compound  symmetry  case  functional  remark  result  lab value
Ba<sub>2</sub>PdCuP<sub>2</sub>  #187  point defect V<sub>Pd</sub><sup>×</sup>, 24-atom simulation cell, with respect to the elemental phases  GGA-PBEsol  -  defect formation energy 1.4 eV  -
Cs<sub>2</sub>LiAlCl<sub>6</sub>  #225  point defect Cd<sub>Al</sub>, 1 in every 4 substituted  r²SCAN  -  substitution energy E<sub>sub</sub> 3.5 eV  -
rhombohedral perovskite KNbO<sub>3</sub>  -  point defect Ra<sub>K</sub>, 1 in every 7 substituted  PET-MAD-S 1.6 (machine-learned potential)  -  substitution energy E<sub>sub</sub> -1.8 eV  -
Sb<sub>3</sub>SeS<sub>2</sub>  #1  -  LDA  doubtful  density of states within about 0.4 eV of the Fermi energy 0.166 states/eV per atom  -
ZrMo<sub>2</sub>B<sub>4</sub>  #12  point defect Ta<sub>Mo</sub>, 1 in every 10 substituted  r²SCAN  -  substitution energy E<sub>sub</sub> -0.9 eV  -
Ta<sub>2</sub>W<sub>4</sub>CN<sub>5</sub>  #156  -  GGA-PBEsol  -  elastic constant C<sub>33</sub> 815.6 GPa; elastic constant C<sub>44</sub> 175.4 GPa; ν (Hill average) 0.263  -
rhombohedral perovskite LaGaO<sub>3</sub>  -  point defect Cr<sub>Ga</sub>, 1 in every 8 substituted  DD-RSH-CAM  -  computed widest band gap in the vicinity of the Fermi level 7.123 eV; computed HOMO-LUMO gap 7.123 eV; cell spin magnetic moment 3 Bohr magnetons; largest atomic spin magnetic moment 2.638 Bohr magnetons  undoped LaGaO3 (Pnma): band gap = 4.4 eV
anatase TiO<sub>2</sub> (1 0 1)  -  14.0 Å thick film  GGA-PBEsol  -  CBM depth below vacuum 5.1 eV  TiO2 (anatase, I41/amd): electron affinity = 4.1 eV (conduction band minimum relative to vacuum)
WMo<sub>3</sub>C<sub>4</sub>  #31  point defect Mo<sub>W</sub><sup>×</sup>, 32 atoms per supercell  r²SCAN  -  mean outward displacement of first-shell atoms from the defect site 0.005 Å; maximum displacement of a host atom from its unrelaxed position 0.006 Å  -
MgMnSn  #129  point defect Pb<sub>Sn</sub>, 1 in every 8 substituted  r²SCAN  -  lattice constant a 4.313 Å; c lattice constant 6.875 Å; avg. dopant–NN distance (9 neighbors) 2.975 Å; atomic volume change ΔΩ/Ω<sub>0</sub> 0.567 %  -
Hf<sub>2</sub>N (0 0 1)  #58  4.8 Å thick film  optB88-vdW  -  work function φ 3.7 eV  -
PtGe<sub>2</sub>  #2  -  r²SCAN+SOC  -  density of states within about 0.4 eV of the Fermi energy 0.402 states/eV per atom  -